DFT results

| Compound | Space group | System | Theory | Remark | Result | lab value |
|---|---|---|---|---|---|---|
| ordered AlP₀.₆₂₅Sb₀.₃₇₅ | Pm, #6 | - | r2SCAN | - | theoretical minimum vertical band gap 0.762 eV | - |
| tetragonal Ru₂Ge₃ | - | at 3 GPa | r2SCAN | - | theoretical minimum vertical band gap 0.440 eV | Ru2Ge3 (tetragonal high-temperature phase, P-4c2) at ambient pressure: band gap = 0.34 eV (high-temperature phase, gap derived from resistivity, resistivity vs temperature) |
| ordered Cs₀.₅Li₀.₅Cl | P4/nmm, #129 | - | WC | - | theoretical minimum vertical band gap 5.256 eV | - |
| Sr₃AsSb | Pmmn, #59 | - | GW (G0W0 from r2SCAN) | - | theoretical minimum vertical band gap 1.674 eV | - |
| InGaAl₄N₃P₃ | Cm, #8 | - | PBEsol | - | theoretical minimum vertical band gap 0.334 eV | - |
| zirconium molybdate | C2/c, #15 | - | optB88-vdW | - | theoretical minimum vertical band gap 3.029 eV | - |
| Lu₃ScSe₃O₄ | Amm2, #38 | - | TASK | doubtful: the k-mesh, or the interpolation on it, may be too coarse | theoretical minimum vertical band gap 1.164 eV | - |
| TiZr2Se3S3 | P1 | - | HSE06+D3(BJ) | - | theoretical minimum vertical band gap 1.352 eV; mh* (harmonic average over directions) 0.394 m0 | - |
| HfSSe | P3m1, #156 | +2% equibiaxial strain in (0001), other strain components zero | HSE12s | - | theoretical minimum vertical band gap 2.018 eV | - |
| LiNbO3-type magnesium titanate | R3c, #161 | ε = +2% along [112̄0], all other strain components zero | DD-r2SCANH | - | theoretical minimum vertical band gap 6.003 eV | unstrained MgTiO3 (geikielite, R-3): band gap = 3.7 eV |
| InGaAl2N4 | C2/m | at 12 GPa | PBE0 | - | theoretical minimum vertical band gap 4.681 eV | - |
| CdBe₃SeTe₃ | Amm2, #38 | - | GW (G0W0 from r2SCAN) | - | theoretical minimum vertical band gap 2.991 eV | - |
| titanium zirconium tin selenide TiZrSnSe₆ | R3, #146 | keeping the HfZrSnSe₆ lattice | HISS+SOC | - | theoretical minimum vertical band gap 1.274 eV | - |
| InPS₄ | I4̄, #82 | +1% strain applied along the [001] axis | DD-RSH-CAM | - | theoretical minimum vertical band gap 4.152 eV | unstrained InPS4 (I-4): band gap = 3.44 eV |
| ZrSi₂C₃ | P3m1, #156 | - | HSE06 | - | theoretical minimum vertical band gap 1.421 eV | - |
| BeIn₂SnAs₂P₂ | C2, #5 | at 1 GPa | HSE06 | - | theoretical minimum vertical band gap 1.339 eV | - |